Calculated properties

Compound  Symmetry  Case  Theory  Remark  Result  measured
full-Heusler FeCo2Ge  -  -  r2SCAN-L  -  near-Fermi-level density of states (DOS, window half-width ≈ 0.4 eV) 0.866 states/eV per atom; near-EF spin polarization -61.78 %; highest spin moment of any atom 2.933 μ_B  -
A-gadolinia  -  N_O defect (6-fold site), substitution level 1/18  GGA-PBEsol  doubtful  cell spin magnetic moment 83 μ_B; highest spin moment of any atom 6.838 μ_B  -
RbCuO  I4/mmm  Sr substituting for Rb, 1 in 12  EV93  doubtful: the moment doesn't fit the electron count, so bands are partly filled on this k-mesh  cell spin magnetic moment 0.776 μ_B; highest spin moment of any atom 0.025 μ_B  -
aluminum  P31m, #157  Hg_Al defect (site 1 of 4), substitution level 1/54  r²SCAN  -  near-Fermi-level density of states (DOS, window half-width ≈ 0.4 eV) 0.430 states/eV per atom  -
LaRu2GeN  Cmcm, #63  (100) face, 7.9 Å thick film  r2SCAN+SOC  -  vacuum work function 3.72 eV  -
MgZnHfO4  Cm, #8  -  MACE-MPA-0 (machine-learned potential)  -  volume per atom 13.2 Å³/atom  -
Ta5VSn2  P-4m2, #115  Nb_V defect, substitution level 1/4  r²SCAN  -  substitutional energy -0.36 eV  -
Co4Pd8NiPt3  R3m, #160  -  GGA-PBEsol  -  near-Fermi-level density of states (DOS, window half-width ≈ 0.4 eV) 1.197 states/eV per atom; near-EF spin polarization -39.88 %; highest spin moment of any atom 1.971 μ_B  -
TlCuSe  P4/nmm, #129  v_Se^{0} defect, cell size N_atoms = 24  LDA  -  computed ε(lowest unoccupied) − ε(highest occupied) 0.134 eV  -
LaAuBi  P63/mmc  neutral Bi vacancy, 36-atom cell, from the pure elements  r2SCAN+rVV10  doubtful: it includes the strain energy of another functional's geometry  formation enthalpy 2.94 eV  -
TlPtAsO6  P312, #149  -  r²SCAN  -  formation enthalpy -1.01 eV per atom  -
Sc3PdAg3O8  C2/m  neutral O vacancy (next to 1 Ag, 1 Pd and 2 Sc), 30-atom cell, from the pure elements  GGA-PBEsol  -  formation enthalpy 2.23 eV  -
manganese aluminum  P4/mmm, #123  (101) face, 8.5 Å thick film  LDA  -  computed Eg 0.00 eV  -
Cs2RbMnO4  Imm2, #44  (100) face, 9.4 Å thick film  HISS  -  CBM depth below vacuum 1.61 eV  -
zinc telluride  P6422, #181  Ir_Zn defect, substitution level 1/12  r²SCAN  doubtful  substitutional energy 2.27 eV  -
CdSbO2F  P21/m, #11  2D sheet, N = 2 layers  r2SCAN+D4  -  ionisation energy 6.43 eV  -
RhSbS3  -  Ir_Rh defect in a sheet, substitution level 1/8  optPBE-vdW  -  ionisation energy 5.26 eV  -
YRuGa5  P4/mmm, #123  Fe_Ru defect, substitution level 1/4  GGA-PBEsol  -  substitutional energy 0.43 eV  -
CaAl2SiO6  Cc, #9  Ge_Al defect (4-fold site), substitution level 1/8  HSE  -  computed largest gap near EF 3.449 eV; computed ε(lowest unoccupied) − ε(highest occupied) 1.903 eV; cell spin magnetic moment 1 μ_B; highest spin moment of any atom 0.160 μ_B  -
SrAg3Ga  I4mm, #107  (100) face, 9.4 Å thick film  HSE  -  computed Eg 0.00 eV  -
fluorite-type MgF2  Fm-3m  -  HSE  -  volume per atom 10.0 Å³/atom  MgF2 (P42/mnm): volume 10.73 Å³/atom (diffraction)
NiGaAlO4  Imma, #74  Sn_Ga defect, substitution level 1/4  LDA  not the ground state; doubtful: the moment doesn't fit the electron count, so bands are partly filled on this k-mesh  cell spin magnetic moment 7.458 μ_B; highest spin moment of any atom 1.471 μ_B  -
LaAgCu  -  (110)-oriented film, around 8 Å in thickness, indices relative to the ordered structure's axes, outermost La exchanged for Lu  HISS  -  computed Eg 0.00 eV  -
Ca2CdSbBi  Cmc21, #36  -  GGA-PBEsol  -  volume per atom 29.2 Å³/atom  -
Nb6Mo5Pt  Immm  (001) surface, 6.8 Å film  HSE12  -  computed Eg 0.00 eV  -
InGa3  P4mm, #99  Ge_In defect, substitution level 1/8  OFR2  doubtful: it includes the strain energy of another functional's geometry  substitutional energy 0.47 eV  -
MgCu4Zn3  P4/mmm, #123  Ga_Zn defect (site 3 of 3), substitution level 1/12  HSE  -  near-Fermi-level density of states (DOS, window half-width ≈ 0.4 eV) 0.219 states/eV per atom  -
Cr2Ag2SbS6  C2/m, #12  (010) face, 10.7 Å thick film  TM  doubtful: it includes the strain energy of another functional's geometry  γ_surf 0.62 J/m^2  -
Pd5Au  C2/m, #12  (010) face, 8.3 Å thick film  HSE12s  doubtful  near-Fermi-level density of states (DOS, window half-width ≈ 0.2 eV) 1.016 states/eV per atom  -
In3Al3N4P2  P1  -  HSEsol  -  computed ε(lowest unoccupied) − ε(highest occupied) 0.065 eV  -
Nb4NiP  P4/mcc  (101) surface, 7.7 Å film  SCAN+rVV10  -  vacuum work function 4.19 eV  -
HfTi2Cu3Ga3  Amm2, #38  -  WC  -  near-Fermi-level density of states (DOS, window half-width ≈ 0.4 eV) 0.555 states/eV per atom  -